Formula	Space group	System	Theory	Remark	Cell volume per atom [Å³/atom]	experiment
HfPb₂Se₄	I4/mmm, No. 139	-	DFT-HSE06	-	29	-
AlBGaP₃	Imm2, No. 44	-	PBEsol+D3(BJ)-ATM	-	17	-
Cd4S3Se	I4/mmm	-	DFT-HSE06	-	21	-
Cd₅HgS₄Te₂	P1, No. 1	-	DFT-r2SCAN	-	28	-
CsHS (cesium hydrosulfide)	I4mm, No. 107	-	DFT-HSE06	-	34	-
PbSi₃Sn₆	R3m, No. 160	-	HSE12	-	31	-
ZnGa2GeN4	I-42m	-	DFT-PBEsol	-	11	-
Bi₂KMg₄Sb	P4/mmm, No. 123	uniaxial [001] strain of +0.8%	DFT-PBEsol	-	31	-
AlCaCu	P6̄2m, No. 189	-	DFT-HSE06	-	20	-
Rb2NaHgF6	Fm-3m	-	DFT-r2SCAN	-	17	-
BeCdSe₂	P4̄m2, No. 115	-	DFT-r2SCAN	-	23	-
As₂SbSr	C2/m, No. 12	-	DFT-r2SCAN	-	29	-
Heusler GaNi₂Ti	Fm3̄m, No. 225	-	DFT-PBEsol	-	12	volume = 12.71 Å³/atom (diffraction)
S₂V₃	I4/mmm, No. 139	-	HSE06+D3(BJ)	doubtful: it relaxed to a cell whose proportions differ from the given one's by over 8%	13	-
GeO₄Si	P1, No. 1	-	MACE-MPA-0 (machine-learned potential)	-	14	-
CuGaIrRh	F4̄3m, No. 216	-	DFT-PBEsol	-	13	-
Hf₂Ir₉Ti	P3̄m1, No. 164	-	PET-OMAD-S (machine-learned potential)	-	15	-
Sr₂CuO₃ (distrontium cuprate)	Immm, No. 71	under biaxial strain of +1% in the (010) plane	DFT-HSE06	-	15	unstrained Sr2CuO3 (Immm): volume = 14.54 Å³/atom (diffraction)
Ba₂Cd₄GeSi₃Sr₂	I4mm, No. 107	-	DFT-r2SCAN	-	27	-
Se₄WZn	C2/c, No. 15	-	r2SCAN+rVV10	-	25	-
AgInMgTi	P4mm, No. 99	-	AM05	-	19	-
Al₂GaInN₄	Amm2, No. 38	-	DFT-HSE06	-	12	-
CrB-type CaSi	Cmcm	-2% uniaxial strain along [100]	DFT-PBEsol	-	23	unstrained CaSi (Cmcm): volume = 24.22 Å³/atom (diffraction)
C₂Ir	Immm, No. 71	-	DFT-r2SCAN	-	10	-
S₂TeY₂	P3̄m1, No. 164	-	PET-OMat-S (machine-learned potential)	-	27	-
BaInPtSn₂	Imm2, No. 44	-	optB88-vdW	-	28	-
Cu₂Ir₂Mo₃W	C222, No. 21	-	r2SCAN+SOC	-	14	-
AlN₇Sc₅Y	R3m, No. 160	uniaxial [11̄00] strain of -2%	DFT-r2SCAN	-	11	-
AsCa₂CdSb	Cmc2₁, No. 36	-	optPBE-vdW	-	28	-
BrIK₂	R3̄m, No. 166	-	DFT-PBEsol	-	39	-
B₂CoFe₃	Fmm2, No. 42	-	MACE-MPA-0 (machine-learned potential)	-	9	-
Cu₃S₄Sb	P4̄3m, No. 215	-	DFT-HSE06	-	20	Cu3S4Sb (I-42m): volume = 19.55 Å³/atom (diffraction)